Simulation summary

compound & symmetry & functional & result & observed \\
\hline
tetragonal Y$_{3}$ZrSn$_{2}$ & P$\bar{4}$m2 & PET-OMAD-S (machine-learned potential) & stiffness matrix element C44 26.39 GPa; polycrystalline Poisson's ratio ν (Hill average) 0.285; longitudinal sound velocity v$_{l}$ (polycrystalline) 4.161 km s⁻¹; polycrystalline shear wave velocity 2.281 km s⁻¹; elastic Debye temperature θ$_{D}$ 253.9 K & - \\
cubic MgScCuZn & F$\bar{4}$3m & HISS & stiffness matrix element C44 67.76 GPa; polycrystalline Poisson's ratio ν (Hill average) 0.241; longitudinal sound velocity v$_{l}$ (polycrystalline) 5.335 km s⁻¹; polycrystalline shear wave velocity 3.115 km s⁻¹; elastic Debye temperature θ$_{D}$ 399.2 K & - \\
tetragonal BaHgGa$_{2}$Al & I$\bar{4}$m2 & PET-MAD-S 1.6 (machine-learned potential) & stiffness matrix element C44 41.88 GPa; polycrystalline Poisson's ratio ν (Hill average) 0.234; longitudinal sound velocity v$_{l}$ (polycrystalline) 3.588 km s⁻¹; polycrystalline shear wave velocity 2.115 km s⁻¹; elastic Debye temperature θ$_{D}$ 242.7 K & - \\
cubic YPtPdIn & F$\bar{4}$3m & DFT (PBEsol) & stiffness matrix element C44 44.42 GPa; direction-averaged ω$_{p}$ 5.861 eV; bulk resistivity × MFP, directional mean 10.56 10⁻¹⁶ Ω m²; polycrystalline Poisson's ratio ν (Hill average) 0.388; longitudinal sound velocity v$_{l}$ (polycrystalline) 3.923 km s⁻¹; polycrystalline shear wave velocity 1.681 km s⁻¹ & - \\
trigonal FeCo$_{4}$Ni & P3m1 & EAM (force field) & stiffness matrix element C44 55.48 GPa; polycrystalline Poisson's ratio ν (Hill average) 0.345; longitudinal sound velocity v$_{l}$ (polycrystalline) 5.394 km s⁻¹; polycrystalline shear wave velocity 2.626 km s⁻¹; elastic Debye temperature θ$_{D}$ 393.3 K & - \\
tetragonal MgNb$_{2}$Rh$_{3}$ & P4/mmm & PET-OMat-S (machine-learned potential) & stiffness matrix element C44 78.68 GPa; polycrystalline Poisson's ratio ν (Hill average) 0.335 & - \\
rhombohedral ordered Sn$_{0.5}$Ge$_{0.125}$Si$_{0.375}$ & R3m & GFN1-xTB (tight binding) & stiffness matrix element C44 13.90 GPa; polycrystalline Poisson's ratio ν (Hill average) 0.339; calculated Vickers hardness (empirical relation) 2.281 GPa; longitudinal sound velocity v$_{l}$ (polycrystalline) 3.629 km s⁻¹; polycrystalline shear wave velocity 1.790 km s⁻¹; elastic Debye temperature θ$_{D}$ 197.5 K & - \\
hexagonal BaCdPH & P6$_{3}$mc & PET-OMat-S+D3(BJ) (machine-learned potential) & stiffness matrix element C44 35.35 GPa; polycrystalline Poisson's ratio ν (Hill average) 0.235; longitudinal sound velocity v$_{l}$ (polycrystalline) 4.141 km s⁻¹; polycrystalline shear wave velocity 2.438 km s⁻¹; elastic Debye temperature θ$_{D}$ 284.0 K & - \\
rhombohedral CdGaSbTe & R3m & DFT (PBEsol) & stiffness matrix element C44 18.53 GPa; polycrystalline Poisson's ratio ν (Hill average) 0.296; longitudinal sound velocity v$_{l}$ (polycrystalline) 3.585 km s⁻¹; polycrystalline shear wave velocity 1.928 km s⁻¹; elastic Debye temperature θ$_{D}$ 203.5 K & - \\
tetragonal ordered InP$_{0.25}$As$_{0.25}$Sb$_{0.5}$ & I$\bar{4}$ & PET-MAD-S 1.6 (machine-learned potential) & stiffness matrix element C44 31.99 GPa; polycrystalline Poisson's ratio ν (Hill average) 0.300; calculated Vickers hardness (empirical relation) 3.539 GPa; longitudinal sound velocity v$_{l}$ (polycrystalline) 3.877 km s⁻¹; polycrystalline shear wave velocity 2.071 km s⁻¹; elastic Debye temperature θ$_{D}$ 219.9 K & - \\
hexagonal Nb$_{4}$ZnC$_{2}$P & P$\bar{6}$m2 & MACE-MPA-0 (machine-learned potential) & stiffness matrix element C44 119.4 GPa; polycrystalline Poisson's ratio ν (Hill average) 0.272; longitudinal sound velocity v$_{l}$ (polycrystalline) 6.554 km s⁻¹; polycrystalline shear wave velocity 3.669 km s⁻¹; elastic Debye temperature θ$_{D}$ 500.4 K & - \\
ThCr2Si2-type BaRu$_{2}$As$_{2}$ & I4/mmm & PET-OMAD-S (machine-learned potential) & stiffness matrix element C44 34.09 GPa; polycrystalline Poisson's ratio ν (Hill average) 0.284; longitudinal sound velocity v$_{l}$ (polycrystalline) 4.064 km s⁻¹; polycrystalline shear wave velocity 2.232 km s⁻¹; elastic Debye temperature θ$_{D}$ 269.3 K & Debye temperature 271 K (ThCr2Si2-type tetragonal, ceramic, calorimetric, low-temperature heat capacity) \\